First-principles data

Within r2SCAN meta-GGA, BaMgIn₂Sn in Imm2, orthorhombic is found to have a volume of 29.9 Å^3/atom.

K₃SmAs₂S₈ in C2/c, monoclinic was studied in r2SCAN+rVV10, where its volume equals 27.0 Å^3/atom. When it is measured, the volume is 27.49 Å³/atom (220 K, diffraction).

Within r2SCAN+rVV10, Ta₃S₂ in I4/mmm, tetragonal is found to have a volume of 17.3 Å^3/atom. Experimentally, Ta3S2 (Aem2) has a volume of 18.05 Å³/atom (diffraction).

Within r2SCAN meta-GGA, V6C3N in R3 is found to have a volume of 10.1 Å^3/atom.